[DFT (r2SCAN)] SrCuF4 [I4/mcm, no. 140]: volume = 14.1 Å³/atom; vs measured: volume 14.16 Å³/atom (diffraction)
[DFT (r2SCAN)] Ca3Zr2O7 [Cmcm, no. 63]: volume = 13.7 Å³/atom
[DFT (r2SCAN)] Pr2Ni3Ge5(101) slab [Ibam, no. 72], NM calculation: surface energy = 1.12 J/m2
[DFT (r2SCAN)] Mg4ZnO5 [C2/m], (101) surface: surface energy = 1.04 J/m2
[DFT (r2SCAN)] Mg2Si2AsP3 [C2, no. 5]: shear modulus = 36 GPa, Young's modulus = 94 GPa
[DFT (r2SCAN)] LaZnIn [P63/mmc, no. 194]: formation energy = -0.56 eV/atom
[DFT (r2SCAN)] LaCo9Si4 [I4/mcm, no. 140]: net magnetic moment = 0.72 μB/atom
[DFT (r2SCAN)] LaNi5P3 [Cmcm, no. 63]: density = 7.25 g/cm³, energy above competing phases = -66 meV/atom, cohesive energy = 5.01 eV/atom, states at Fermi level = 0.64 per eV per atom
[hybrid DFT (HSE06)] Ba3AlSb3 [Cmce, no. 64]: computed least direct gap = 1.00 eV
[DFT (r2SCAN)] NdCdIn2 [P4/mmm], (311) surface: work function = 3.54 eV
[DFT (r2SCAN)] Zn2PBr [I-42d, no. 122]: shear modulus = 19 GPa, Young's modulus = 50 GPa
[DFT (r2SCAN)] ScNbO4 [I41/a, no. 88]: volume = 10.9 Å³/atom
[DFT (r2SCAN)] Sc2TeSe2(001) slab [C2/m, no. 12]: surface energy = 0.52 J/m2
[r2SCAN+U] BaSr4O5 [R-3m, no. 166]: bulk modulus = 89 GPa
[DFT (r2SCAN)] IrGe(011) slab [Pnma, no. 62]: work function = 4.74 eV
[DFT (r2SCAN)] Ba5Sb3H [I4/mcm, no. 140]: net magnetic moment = 0.00 μB/atom